crystal  symmetry  theory  remark  result  experiment
perovskite BaZrS3  Pnma  DFT (r2SCAN)  -  calculated direct band gap 1.36 eV  band gap 1.88 eV (powder, diffuse reflectance)
CuNbO4  P21/m  DFT (r2SCAN)  -  calculated direct band gap 0.92 eV  -
Y2NiSiO6  #4  hybrid DFT (HSE06)  -  calculated direct band gap 4.36 eV; theoretical density 4.90 g/cm3  -
Ba3Sm4O9  C2/m  r²SCANh  4f levels left out  calculated direct band gap 3.91 eV; calculated band gap with SOC 3.77 eV  -
Na2HfS3  #15  hybrid DFT (HSE06)  -  calculated direct band gap 3.32 eV; theoretical density 4.25 g/cm3; formation energy with respect to competing phases -165 meV atom⁻¹  -
lithium bromide  #216  hybrid DFT (HSE06)  -  calculated direct band gap 6.17 eV  LiBr (Fm-3m): band gap 7.6 eV
V6SiO8  P63mc  hybrid DFT (HSE06)  -  calculated direct band gap 2.77 eV; theoretical density 5.13 g/cm3; formation energy with respect to competing phases 99 meV atom⁻¹  -
SrB4O7  P21212  hybrid DFT (HSE06)  -  calculated direct band gap 9.65 eV; theoretical density 4.03 g/cm3; formation energy with respect to competing phases 13 meV atom⁻¹  SrB4O7 (orthorhombic, Pmn21): density 4.01 g/cm³ (single crystal)
NaLi6Ni2N3  #164  DFT (r2SCAN)  -  calculated direct band gap 0.06 eV  -
boron trifluoride  #92  r²SCAN+rVV10  -  calculated direct band gap 9.41 eV  -
MgW2MoN6  R3m  hybrid DFT (HSE06)  -  calculated direct band gap 1.88 eV  -
Ba4SrO5  #87  hybrid DFT (HSE06)  -  calculated direct band gap 3.49 eV  -
Cu2Mg3MnV4O16  #12  r²SCAN+U  -  calculated direct band gap 0.70 eV  -
Re3HSe4  #63  hybrid DFT (HSE06)  -  calculated direct band gap 2.03 eV; calculated band gap with SOC 1.55 eV  -
SrB2O3F2  P321  hybrid DFT (HSE06)  -  calculated direct band gap 9.22 eV; theoretical density 4.14 g/cm3; formation energy with respect to competing phases 76 meV atom⁻¹  -
Ge3SiO8  Cmmm  HSEsol  -  calculated direct band gap 4.74 eV; theoretical density 5.95 g/cm3; formation energy with respect to competing phases 36 meV atom⁻¹  -